HSE06 hybrid DFT predicts that TmIn(BO3)2 in No. 148 (remark: 4f levels left out) has a calculated Eg (direct) of 6.22 eV. HSEsol predicts that Mg5Te4Se in I-4m2 has a calculated Eg (direct) of 3.03 eV, a bandgap calculated with spin–orbit coupling (SOC) of 2.75 eV, a ρ of 3.75 g/cm3 and a formation energy with respect to competing phases of 17 meV/atom. HSE06 hybrid DFT predicts that Cd2ScSbO6 in P21/c has a calculated Eg (direct) of 3.70 eV and a bandgap calculated with spin–orbit coupling (SOC) of 3.70 eV. HSE06 hybrid DFT predicts that CaY2Te4 in No. 10 has a calculated Eg (direct) of 1.29 eV and a bandgap calculated with spin–orbit coupling (SOC) of 0.98 eV. HSE06 hybrid DFT gives NaTbSe2 in R-3m (remark: 4f levels left out) a calculated Eg (direct) of 3.62 eV. HSE06 hybrid DFT gives YSb3Te6 in No. 160 a calculated Eg (direct) of 0.73 eV and a bandgap calculated with spin–orbit coupling (SOC) of 0.26 eV. HSE06 hybrid DFT predicts that Ca3Ga2P4 in No. 15 has a calculated Eg (direct) of 1.79 eV. r2SCANh gives thortveitite-type Mg2As2O7 a calculated Eg (direct) of 5.39 eV, a bandgap calculated with spin–orbit coupling (SOC) of 5.39 eV, a ρ of 4.00 g/cm3 and a formation energy with respect to competing phases of -7 meV/atom. In the lab, it shows a density of 4.004 g/cm³ (thortveitite type, X-ray density). HSE06 hybrid DFT gives CsTbCdSe3 in No. 63 (remark: 4f levels left out) a calculated Eg (direct) of 3.06 eV. When it is measured, the band gap is 2.6 eV (single crystal, (001) face). HSE06 hybrid DFT gives Cd4SeS3 in No. 31 a calculated Eg (direct) of 2.04 eV. HSE06 hybrid DFT predicts that Bi3Mo2SbO12 in No. 1 has a calculated Eg (direct) of 3.02 eV. HSE06 hybrid DFT predicts that SrBiO2Cl in No. 63 has a calculated Eg (direct) of 4.65 eV. In experiments on it, the band gap is 3.5 eV (powder). HSE06+D3 predicts that HfCl2 in No. 160 has a calculated Eg (direct) of 2.35 eV, a ρ of 6.93 g/cm3 and a formation energy with respect to competing phases of 3 meV/atom. r2SCAN meta-GGA gives Nd2O2Se in No. 164 (remark: 4f levels left out) a calculated Eg (direct) of 3.07 eV. HSE06 hybrid DFT predicts that Ge3As2O9 in No. 176 has a calculated Eg (direct) of 5.28 eV. HSE06 hybrid DFT gives NiVF6 in No. 148 a calculated Eg (direct) of 3.36 eV. HSE06 hybrid DFT gives InGeO3 in No. 162 a calculated Eg (direct) of 3.34 eV. r2SCAN+rVV10 predicts that CsSrI3 in No. 63 has a calculated Eg (direct) of 4.30 eV. HSE06 hybrid DFT gives CdZn4O5 in No. 119 a calculated Eg (direct) of 1.90 eV, a bandgap calculated with spin–orbit coupling (SOC) of 1.89 eV, a ρ of 5.93 g/cm3 and a formation energy with respect to competing phases of 30 meV/atom. HSE06 hybrid DFT predicts that BiOS in No. 64 has a calculated Eg (direct) of 1.39 eV. HSE06 hybrid DFT predicts that Ag2HgGeSe2S2 in No. 31 has a calculated Eg (direct) of 0.83 eV, a ρ of 5.91 g/cm3 and a formation energy with respect to competing phases of 13 meV/atom. HSE06 hybrid DFT predicts that pyrochlore Nd2Zr2O7 (remark: 4f levels left out) has a calculated Eg (direct) of 5.17 eV and a bandgap calculated with spin–orbit coupling (SOC) of 5.12 eV. HSE06 hybrid DFT predicts that KCuZrS3 in No. 63 has a calculated Eg (direct) of 1.51 eV. Measurements on KCuZrS3 (Cmcm) find a band gap of 1.4 eV (powder, diffuse reflectance). HSE06 hybrid DFT gives Zn3Ta2O8 in No. 15 a calculated Eg (direct) of 5.65 eV. Experimentally, it has a band gap of 4.5 eV (powder, UV-Vis diffuse reflectance).